Computed values

NaW₃Te₃ (C2/m)
functional: r2SCAN+rVV10
G: 15 GPa
E-modulus: 39 GPa

Al₂W₃P₂O₈Se₂S₄ (P321), temperature: 300
functional: Boltzmann equation in PET-MAD, on a structure that the potential relaxed and DFT didn't
average κ_L at room temperature (MLIP, BTE): 24.37 W/(m K)
MLIP-BTE average κ_lat at room temperature with no isotope scattering: 25.21 W/(m K)
avg. phonon linewidth/frequency (300 K, BTE, ML potential): 1.38 %
κ_C/(κ_P + κ_C) at room temperature (phonon BTE, ML potential): 1.43 %
four-phonon scattering fraction for heat-carrying phonons at room temperature (BTE, MLIP): 6.5 %
Λ_50 at room temperature (phonon BTE, MLIP): 166.3 nm

HfTaO₃N (P2₁)
functional: HSE
remark: without LO-TO splitting
highest phonon wavenumber at q = 0 (without LO–TO splitting): 825 1/cm

FeTi4Ge2TaO16 (C2/m)
functional: PBEsol+U, on the structure from r2SCAN+U
high-frequency dielectric constant: 6.67

CuMg3O4 (I4/mcm)
functional: r2SCAN+U
density: 4.45 g/cm^3
formation energy with respect to competing phases: 16 meV per atom

NaLiB₂C₂ (P6̄m2)
functional: r²SCAN
G: 127 GPa
E-modulus: 298 GPa

YCI (C2/m)
functional: r2SCAN+D4
atomic volume: 24.9 Å³/atom
experiment: volume 24.03 Å³/atom (diffraction)

In₃Br₄ (Pm3̄m), (110)-oriented surface
functional: r2SCAN+rVV10
specific surface energy: 0.09 J/m²

Ba₂PbInO₆ (Fm3̄m)
functional: r2SCAN+rVV10
G: 62 GPa
E-modulus: 158 GPa

Zn₃Se₂S (Cc)
functional: Boltzmann equation in r2SCAN
κ_L anisotropy (max/min) at room temperature from the r²SCAN phonon BTE: 1.14
lowest directional κ_L at room temperature (r2SCAN, phonon BTE): 13.69 W/(m K)
average relative linewidth ⟨Γ/ω⟩ at room temperature from the r2SCAN phonon Boltzmann equation: 1.22 %
lattice thermal conductivity (κ_xx + κ_yy + κ_zz)/3 at room temperature in r2SCAN: 14.6 W/(m K)

WSeS (Pnnm)
functional: Boltzmann equation in r2SCAN+D4
relative coherence contribution to the lattice thermal conductivity at room temperature (BTE, r2SCAN): 0.00 %
average κ_L at room temperature (BTE, r2SCAN): 48.27 W/(m K)
mean phonon Γ/ω (r2SCAN+vdW, 300 K): 0.2 %
lowest directional κ_L at room temperature (r2SCAN, phonon BTE): 2.36 W/(m K)
κ_L,max/κ_L,min (r2SCAN+vdW, 300 K): 34.0

Ta2HgC (P63/mmc)
functional: r²SCAN
formation energy: -0.40 eV atom⁻¹